crystal & symmetry & lab value & method & remark & formation energy [eV per atom] \\
\hline
sodium hexafluorohafnate & #162 & - & MS-B86bl & - & -3.29 \\
Pd$_2$NiCo & #187 & - & SevenNet-l3i5 (machine-learned potential) & - & 0.09 \\
barium hexafluorotitanate & #166 & - & RPA@r²SCAN & - & -3.80 \\
Ni$_2$Rh$_5$Mn & #139 & - & PET-OMat-S (machine-learned potential) & - & -0.04 \\
Ni$_2$W & #139 & - & PBEsol & - & -0.04 \\
trigonal ReMo$_{2}$Se$_{4}$Te$_{2}$ & P3m1 & - & r²SCAN+rVV10 & - & -0.37 \\
GaAl$_3$Cd$_2$Te$_8$ & #5 & - & r2SCAN & - & -0.55 \\
D022-GaMn$_3$ & #139 & - & MACE-MPA-0 (machine-learned potential) & not the ground state; doubtful: it relaxed to a cell whose proportions differ from the given one's by over 8% & -0.06 \\
CoCu$_7$ & #139 & - & PET-OMat-S (machine-learned potential) & - & 0.08 \\
NaZnF3 & R3c & NaZnF3 (Pnma): formation enthalpy -1341 kJ/mol, or -2.779 eV/atom (powder, 298 K, quantitative DTA of the reaction NaF + ZnF2) & vdW-DF3-opt2 & - & -2.62 \\
Cr3NiN & P-4m2 & - & r2SCAN & - & 0.02 \\
SnIn$_3$Ag$_{12}$ & #123 & - & PET-OMat-S (machine-learned potential) & - & -0.04 \\